Crystal  Space group  Case  Theory  Result  lab value
cristobalite silica  #92  -  DFT (LDA)  lattice constant a 4.958 Å; lattice constant c 6.882 Å  a = 4.973, c = 6.926 Å (diffraction)
HfCaRb2Se4  #12  -  DFT-PBEsol  lattice constant a 15.78 Å; lattice constant b 4.045 Å; lattice constant c 7.217 Å; density 5.164 g/cm³; mean distance to the nearest neighbour 2.875 Å; β of the conventional cell 99.93 °  -
epsilon-ditungsten carbide  -  titanium substituting for tungsten, 5.56% Ti substitution  DFT (r2SCAN)  lattice constant a 5.229 Å; lattice constant c 4.754 Å; mean distance from the doped site to its 3 nearest neighbours 2.115 Å; change in volume per atom -0.103 %  -
ordered Ge0.5SiSn0.5C  #44  -  DFT-PBEsol  lattice constant a 3.110 Å; lattice constant b 11.40 Å; lattice constant c 4.981 Å; density 5.106 g/cm³; mean distance to the nearest neighbour 2.043 Å; shortest distance between two atoms 1.858 Å  -
Al3CuPt  #156  -  DFT-PBE  lattice constant a 4.238 Å; lattice constant c 5.075 Å; density 7.143 g/cm³; mean distance to the nearest neighbour 2.493 Å; shortest distance between two atoms 2.458 Å  -
WVN2  #44  -  DFT (r2SCAN)  lattice constant a 2.818 Å; lattice constant b 5.503 Å; lattice constant c 4.861 Å; density 11.58 g/cm³; mean distance to the nearest neighbour 2.118 Å; mean distance from V to its 6 nearest neighbours 2.129 Å  -
IrS2  Pa-3  -  DFT-PBEsol  lattice constant a 5.672 Å; density 9.329 g/cm³; mean distance to the nearest neighbour 2.341 Å; shortest distance between two atoms 2.341 Å  IrS2 (Pnma): density = 8.43 g/cm³ (298 K)
HfSiTe (hafnium silicon telluride)  #129  iodine substituting for tellurium, 1 of 8 replaced  r2SCAN+D3(BJ)  lattice constant a 3.638 Å; lattice constant c 10.04 Å; mean distance from the doped site to its 4 nearest neighbours 2.990 Å; change in volume per atom 1.390 %  -
Pt2ThSi2  #129  -  DFT (r2SCAN)  lattice constant a 4.276 Å; lattice constant c 9.804 Å  a = 4.255, c = 9.784 Å (diffraction)
Sr2ZrTiO6  I4/m  -  DFT-PBE  lattice constant a 5.682 Å; lattice constant c 8.157 Å; density 5.175 g/cm³; mean distance to the nearest neighbour 2.122 Å; shortest distance between two atoms 1.981 Å  -
PdPtSi2  #26  gallium substituting for platinum, 1 of 8 replaced  DFT-PBEsol  lattice constant a 3.547 Å; lattice constant b 5.991 Å; lattice constant c 5.571 Å; mean distance from the doped site to its 10 nearest neighbours 2.677 Å; change in volume per atom 0.612 %  -
chalcopyrite silver indium sulfide  -  zinc substituting for silver, 1 of 8 replaced  DFT (r2SCAN)  lattice constant a 5.848 Å; lattice constant c 11.47 Å; mean distance from the doped site to its 4 nearest neighbours 2.387 Å; change in volume per atom -0.236 %  -
hexagonal lanthanum oxide  -  fluorine substituting for oxygen (4-fold site), 1 of 18 replaced  DFT-PBEsol  lattice constant a 3.911 Å; lattice constant c 6.050 Å; mean distance from the doped site to its 4 nearest neighbours 2.474 Å; change in volume per atom 0.433 %  -
NiPdP  #157  -  DFT-PBEsol  lattice constant a 5.956 Å; lattice constant c 3.588 Å  -
AlNb4C3 MAX phase  -  silicon substituting for aluminum, 25% Si substitution  DFT-PBE  lattice constant a 3.153 Å; lattice constant c 24.00 Å; mean distance from the doped site to its 12 nearest neighbours 2.934 Å; change in volume per atom -0.723 %  -
Pd2BaAs2  #123  antimony substituting for arsenic, 25% Sb substitution  DFT (r2SCAN)  lattice constant a 4.424 Å; lattice constant c 5.932 Å; mean distance from the doped site to its 6 nearest neighbours 2.778 Å; change in volume per atom 4.308 %  -
Li2ZnGe  F-43m  -  DFT-PBEsol  lattice constant a 6.097 Å  a = 6.14 Å
Hf2Se3Te  P3m1  -  PBE+D3(BJ)  lattice constant a 3.741 Å; lattice constant c 12.50 Å  -
PbSbO2Br  #107  -  DFT-PBE  lattice constant a 3.933 Å; lattice constant c 13.31 Å  -
TiSb2  I4/mcm  Ga substituting for Sb, 1 in 16  DFT-PBEsol  lattice constant a 6.653 Å; lattice constant c 5.628 Å; mean distance from the doped site to its 5 nearest neighbours 2.886 Å; change in volume per atom -1.054 %  -
CdZnO2  P3m1  -  DFT-PBEsol  lattice constant a 3.379 Å; lattice constant c 5.637 Å; density 6.249 g/cm³; mean distance to the nearest neighbour 2.018 Å; shortest distance between two atoms 1.939 Å  -
Sn3N4  I41/amd  -  DFT-PBE  lattice constant a 6.464 Å; lattice constant c 9.137 Å  -
CoMnSi  #62  -  DFT (LDA)  lattice constant a 5.512 Å; lattice constant b 3.548 Å; lattice constant c 6.671 Å; density 7.228 g/cm³; mean distance to the nearest neighbour 2.270 Å; shortest distance between two atoms 2.201 Å  a = 5.863, b = 3.689, c = 6.859 Å (polycrystal, 295 K, X-ray diffraction, on the paper's own axes)
MnS (manganese sulfide)  #166  -  DFT-PBEsol  lattice constant a 3.575 Å; lattice constant c 8.653 Å  -